{"formula": "wurtzite ZnSe (11-20)", "sg": "P63mc, no. 186", "case": "4.0 Å thick film", "xc": "GGA-PBEsol", "average nearest-neighbor distance ⟨dNN⟩ [Å]": 2.365, "film thickness (nucleus to nucleus) [Å]": 2.350, "min. internuclear distance [Å]": 2.365}
{"formula": "CsBaI3 (010)", "sg": "Pnma, no. 62", "case": "7.9 Å thick film", "xc": "GGA-PBEsol", "ionisation energy [eV]": 5.5}
{"formula": "AgPt", "sg": "P4/mmm, no. 123", "xc": "r2SCAN meta-GGA", "remark": "doubtful", "electronic density of states near the Fermi level (within about 0.4 eV) [states/eV per atom]": 0.568}
{"formula": "Zr3CN", "sg": "R-3, no. 148", "xc": "GGA-PBE", "electronic density of states near the Fermi level (within about 0.4 eV) [states/eV per atom]": 0.607}
{"formula": "PbCdI4", "sg": "P2/m, no. 10", "case": "two-dimensional crystal, 1L", "xc": "MS2", "ionisation energy [eV]": 6.3}
{"formula": "CaMgF4 (010)", "sg": "Cmmm, no. 65", "case": "3.6 Å thick film", "xc": "HSE06@PBE", "calculated VBM–CBM gap [eV]": 6.0}
{"formula": "PdSeS", "sg": "P21/c, no. 14", "xc": "GGA-PBEsol", "electronic density of states near the Fermi level (within about 0.4 eV) [states/eV per atom]": 0.246}
{"formula": "NaCl-type LaP (110)", "case": "12.7 Å thick film", "xc": "LDA+SOC", "remark": "doubtful: it includes the strain energy of another functional's geometry", "γ_surf [J m-2]": 1.4}
{"formula": "MnFe (110)", "sg": "Pm-3m, no. 221", "case": "5.9 Å thick film", "xc": "DFT-LDA", "magnetization M [μB/atom]": 1.5}
{"formula": "NbWC2", "sg": "P4/mmm", "case": "(110) surface, 4.4 Å film", "xc": "PET-MAD-S 1.6 (machine-learned potential)", "γ_surf [J m-2]": 1.2}
{"formula": "HfZrN2", "sg": "I41/amd, no. 141", "xc": "rev-vdW-DF2", "electronic density of states near the Fermi level (within about 0.2 eV) [states/eV per atom]": 0.293}
{"formula": "MgZnAl4O8", "sg": "F-43m, no. 216", "xc": "WC", "effective mass of electrons [m_e]": 0.36}
{"formula": "Ta2NbGe3Si3", "sg": "C2", "xc": "GGA-PBE", "min. internuclear distance [Å]": 2.622}
{"formula": "ZrMoS4", "sg": "Pmma, no. 51", "case": "two-dimensional crystal, 1L", "xc": "PBE+D3(BJ)", "electronic density of states near the Fermi level (within about 0.2 eV) [states/eV per atom]": 0.577}
{"formula": "W3MoSSe7", "sg": "P3m1", "case": "neutral S-on-Se antisite (site 7 of 7), 36-atom cell", "xc": "PBE+D3(BJ)", "mean outward relaxation of the nearest neighbours around the defect [Å]": -0.036, "max. displacement of host atoms [Å]": 0.036}
{"formula": "GaAl2As2P", "sg": "Cm, no. 8", "xc": "AM05", "remark": "doubtful: it includes the strain energy of another functional's geometry", "E_form [eV atom⁻¹]": -0.4}
{"formula": "In2Al3P4As", "sg": "R3m, no. 160", "xc": "GGA-PBEsol", "direction-averaged hole mass mh (harmonic mean) [m_e]": 0.252}
{"formula": "Mo3ReS8", "sg": "Cm, no. 8", "case": "two-dimensional crystal, N = 2 layers", "xc": "PBE+D3(BJ)", "electronic density of states near the Fermi level (within about 0.2 eV) [states/eV per atom]": 0.369}
{"formula": "LiGe", "sg": "I41/amd, no. 141", "case": "Si_Ge center (site 1 of 2), 16.7% Si doping", "xc": "GGA-PBEsol", "lattice parameter a [Å]": 3.993, "cell length c [Å]": 22.77, "average distance from the dopant site to its 12 nearest neighbors [Å]": 2.745, "relative variation of the volume per atom [%]": -1.569}
{"formula": "Ru2Pt (110)", "sg": "C2/m, no. 12", "case": "10.4 Å thick film", "xc": "GGA-PBEsol", "E_vac − EF [eV]": 4.7}
{"formula": "AlN", "case": "slab cut parallel to the (10-10) plane, approximately 8 Å thick, with Sc on the outermost Al sites", "xc": "GGA-PBE", "EA [eV]": 2.0}
{"formula": "rock-salt SnS", "xc": "GGA-PBEsol", "mean atomic volume [Å3/atom]": 23, "experimental value": "volume = 24.39 Å³/atom (diffraction)"}
{"formula": "Sc3PbC", "sg": "P4/mmm, no. 123", "case": "with -1.5% equibiaxial strain parallel to (001) in the ordered crystal's frame", "xc": "GGA-PBEsol", "electronic density of states near the Fermi level (within about 0.4 eV) [states/eV per atom]": 0.459}
{"formula": "PdNiZn2", "sg": "Pmmm, no. 47", "case": "Cd_Pd center, 1/8 substitution", "xc": "r2SCAN meta-GGA", "remark": "doubtful: it includes the strain energy of another functional's geometry", "substitution energy E_sub [eV]": 1.6}
{"formula": "Ir2PdNiSi3Ge", "sg": "Pm", "xc": "MACE-MPA-0 (machine-learned potential)", "mean atomic volume [Å3/atom]": 14}
{"formula": "MgCdSn2O6", "sg": "R3, no. 146", "xc": "GGA-PBE", "lattice parameter a [Å]": 5.455, "cell length c [Å]": 14.64}
{"formula": "Sn4GeSeTe4", "sg": "Cm", "case": "neutral Ge interstitial, 30-atom cell", "xc": "GGA-PBEsol", "max. displacement of host atoms [Å]": 0.757}
{"formula": "orthorhombic NaBF4 (001)", "case": "3.4 Å thick film", "xc": "CHGNet 0.3.0+D3(BJ) (machine-learned potential)", "γ_surf [J m-2]": 0.2}
{"formula": "Cd6ZnHg3Se2Te8", "sg": "C2, no. 5", "xc": "GGA-PBE", "remark": "doubtful: it relaxed to a cell whose proportions differ from the given one's by over 8%", "mean atomic volume [Å3/atom]": 34}
{"formula": "GaAlTeO6", "sg": "P-421m", "xc": "r2SCAN meta-GGA", "calculated VBM–CBM gap [eV]": 2.5}
{"formula": "ZrTa4C5", "sg": "R-3m", "case": "B substituting for C (site 3 of 3), 20% B", "xc": "r2SCAN meta-GGA", "electronic density of states near the Fermi level (within about 0.4 eV) [states/eV per atom]": 0.279}
{"formula": "Cs2PbSnI6", "sg": "P4/mmm, no. 123", "xc": "revPBE+D3(BJ)", "direction-averaged hole mass mh (harmonic mean) [m_e]": 0.059}